monoclinic Sn2CSiO8 [C2, no. 5], (100) plane strained biaxially by +1%
functional: PBE
unit cell dimension a: 6.835 Å
cell parameter along the b axis: 6.869 Å
c-axis lattice parameter: 7.394 Å
density: 3.880 g/cm3
mean distance to the closest neighbouring atom: 1.598 Å
minimum first-shell distance around Sn: 1.963 Å

monoclinic Mo2SeTe3 [Pm, no. 6], (001) plane strained biaxially by +2%
functional: LDA
mean atomic volume: 23.9 Å^3/atom

tetragonal SrInSi2 [P4/mmm, no. 123], pressurized to 0.5 GPa
functional: MS2
remark: doubtful
mean Fermi velocity ⟨v_F⟩: 7.506 10⁵ m/s

orthorhombic Pb2ZrTiO6 (PZT 50/50) [Pmm2, no. 25]
functional: PBEsol
remark: doubtful
m_h* (harmonic average over directions): 0.516 m_0

SnGe [P63/mmc]
functional: r2SCAN
remark: doubtful
mean Fermi velocity ⟨v_F⟩: 10.13 10⁵ m/s

monoclinic Ta3Nb4C7 [C2/m, no. 12], using the Ta3Nb4N7 cell parameters
functional: PBEsol
calculated E_g: 0.00 eV

SnSi3C4 [P-43m], +1% biaxial strain in the (111) plane
functional: mBJ+SOC
m_h* (harmonic average over directions): 0.693 m_0

monoclinic HfCoNi2Si4 [Pm, no. 6]
functional: r2SCAN
mean atomic volume: 13.1 Å^3/atom

orthorhombic CsCu2I3 [Cmcm, no. 63]
functional: HSE06
calculated E_g (direct): 3.603 eV

HfO2 [P42/nmc], at 8 GPa
functional: PBE
calculated E_g (direct): 4.745 eV
experimental value: HfO2 (phase not stated) at ambient pressure: smallest direct gap = 5.9 eV

NbCr2Si6 [C222], +2% biaxial strain in the (001) plane
functional: PBEsol
mean atomic volume: 13.0 Å^3/atom

trigonal CdNbSb2 [P3m1, no. 156]
functional: SCAN
DOS within ~0.2 eV of E_F: 0.867 states/eV per atom
mean Fermi velocity ⟨v_F⟩: 2.549 10⁵ m/s

hexagonal HfMoN2 [P-6m2, no. 187]
functional: PBE
DOS within ~0.2 eV of E_F: 0.452 states/eV per atom
mean Fermi velocity ⟨v_F⟩: 4.400 10⁵ m/s

Ga4NP2As [R3m]
functional: PBE
DOS within ~0.2 eV of E_F: 0.062 states/eV per atom

wurtzite GaAs [P63mc], -2% biaxial strain in the (10-10) plane
functional: PBEsol
softest optical mode frequency at q = 0 (negative if unstable): 48.39 cm⁻¹

Sn7Ge2Si7 [P3m1], at 2 GPa
functional: GFN1-xTB (tight binding)
mean atomic volume: 26.0 Å^3/atom

trigonal AlB3N3Sb [P3m1, no. 156]
functional: r2SCAN+rVV10
DOS within ~0.2 eV of E_F: 0.107 states/eV per atom

cubic HfFe2 [Fd-3m, no. 227]
functional: MACE-MPA-0 (machine-learned potential)
mean atomic volume: 14.3 Å^3/atom

monoclinic LiAlW2O8 [P2, no. 3], (100) plane strained biaxially by -2.25%
functional: PBE
calculated E_g (direct): 3.213 eV

corundum-type In2O3 [R-3c]
functional: PBE
calculated E_g: 0.94 eV
experimental value: band gap = 3.0 eV (corundum type, approximate)

rhombohedral InGa3Sb4 [R3m, no. 160]
functional: LDA
mean atomic volume: 29.1 Å^3/atom

trigonal GaBiO4 [P3_121, no. 152], (0001) plane strained biaxially by -3%
functional: PBE
electron effective mass: 0.36 m_0

trigonal ZrMo3N4 [P-3m1, no. 164]
functional: PET-OMAD-S (machine-learned potential)
E_f: -0.82 eV atom⁻¹

WTe2, sheet, -0.75% biaxial strain in its plane
functional: PBE
electron effective mass: 0.32 m_0

GaScO3 [R3]
functional: optB88-vdW
calculated E_g: 3.58 eV

Fe3NiB2 [Fmm2], +2.25% shear strain between [001] and [100]
functional: LDA
calculated E_g: 0.00 eV

B2 nickel monoaluminide [Pm-3m, no. 221], uniaxial strain ∥ [111]: -2%
functional: PBE
DOS within ~0.2 eV of E_F: 0.418 states/eV per atom
mean Fermi velocity ⟨v_F⟩: 7.293 10⁵ m/s
elastic strain energy: 4.654 meV atom⁻¹
uniaxial normal stress (compression negative): -6.113 GPa

rhombohedral CsNbF6 (cesium hexafluoroniobate) [R-3, no. 148], uniaxial strain ∥ [0001]: -1.5%
functional: PBEsol
remark: without LO-TO splitting
highest-frequency Γ mode without LO–TO splitting: 657 cm⁻¹

rhombohedral MgNi3O4 [R-3m, no. 166], pressurized to 3 GPa
functional: PBEsol
volumetric change: -1.386 %

orthorhombic WMoO6 [Pmc2_1, no. 26]
functional: rVV10
unit cell dimension a: 3.746 Å
cell parameter along the b axis: 3.875 Å
c-axis lattice parameter: 14.19 Å
density: 6.060 g/cm3
mean distance to the closest neighbouring atom: 1.791 Å
minimum first-shell distance around Mo: 1.686 Å

trigonal TiS2 (titanium disulfide) [P-3m1, no. 164]
functional: GFN1-xTB (tight binding)
remark: doubtful: it relaxed to a cell whose proportions differ from the given one's by over 8%
mean atomic volume: 17.3 Å^3/atom
experimental value: volume = 19.14 Å³/atom (diffraction)

rock-salt beryllium sulfide
functional: GW (G0W0 from PBE)
calculated E_g: 1.75 eV
experimental value: BeS (F-43m): band gap = 5.5 eV